Computed values

Compound  Space group  System  Theory  Remark  Result  observed
ScHgGaO₄ (112̄0)  R3m, #160  8.3 Å thick layer  LDA  -  electron affinity 4.91 eV  -
Cd₂V₂O₇  C2/m, #12  -  PET-OMat-S (machine-learned potential)  -  volume 14.9 A^3/atom  Cd2V2O7 (P-1): volume = 12.79 Å³/atom (296 K, diffraction)
SrCuSb  P6₃/mmc, #194  -  WC  -  calculated band gap 0.00 eV  -
chalcopyrite Ga₀.₅Al₀.₅P (110)  -  7.7 Å thick layer  PBEsol  -  ionization energy 5.59 eV  -
zinc-blende InP  F-43m  neutral In vacancy, 32-atom cell  r2SCAN  -  avg. 1NN radial relaxation around the defect (+ outward, − inward) -0.117 Å; max. displacement of host atoms 0.117 Å  -
YNbO₄ (010)  P2/c, #13  10.8 Å thick layer  PBEsol  -  electron affinity 3.90 eV  -
ordered Mg₀.₅Hg₀.₅S  P4̄m2, #115  -  HSE06@PBE  -  calculated band gap 2.12 eV  -
Tl  P63/mmc  (11-20) surface, 6.9 Å film  PET-MAD-S 1.6 (machine-learned potential)  -  surface energy per unit area 0.38 J/m^2  Tl (phase not stated): mean surface energy = 0.56 J/m² (553 K)
Ba₂CoMnO₅  P4/mmm, #123  -  WC  doubtful  density of states N(E) averaged over approximately EF ± 0.4 eV 0.488 states/eV per atom; spin polarisation near the Fermi level -57.36 %  -
vulcanite (CuTe)  Pmmn, #59  two-dimensional structure, 1-layer  PBE+D3(BJ)  -  workfunction 4.31 eV  -
ordered Sr₁.₅Ca₀.₅PbTiO₆  P4̄, #81  -  PBEsol  -  crystal density 6.443 g/cc; mean nearest-neighbor separation 2.084 Å; length of lattice vector a 5.622 Å; unit-cell edge length c 8.195 Å; mean Sr–neighbor distance (8 nearest neighbors) 2.685 Å; mean Ca–neighbor distance (8 nearest neighbors) 2.634 Å  -
MgS₂ (112̄0)  R3̄m, #166  7.9 Å thick layer  HSE06  -  electron affinity 3.61 eV  -
fcc Ir  Fm-3m  -  PET-OMAD-S (machine-learned potential)  -  Voigt–Reuss–Hill shear modulus 260.1 GPa; Young's modulus (Voigt–Reuss–Hill average) 637.1 GPa; elastic stiffness constant C11 675.4 GPa; elastic stiffness constant C12 240.9 GPa; elastic stiffness constant C44 293.4 GPa; isotropic Poisson ratio (VRH) 0.225  shear modulus = 210 GPa (fcc), Young's modulus = 510 GPa, C11 = 590 GPa (fcc), C12 = 242 GPa (single crystal, 300 K), C44 = 256 GPa (single crystal, 300 K), Poisson's ratio = 0.26 (fcc, 293 K)
CaGaN (100)  P4/nmm, #129  8.8 Å thick layer  PBE  doubtful: it includes the strain energy of another functional's geometry  surface energy per unit area 1.13 J/m^2  -
cuprite Cu₂O  -  neutral Oᵢ, calculated in a cell of 24 atoms  r2SCAN  -  total magnetic moment per cell 2 μB; highest spin moment of any atom 0.396 μB  -
CsReN2F2  C2/c  -  PBEsol  -  volume 18.6 A^3/atom  -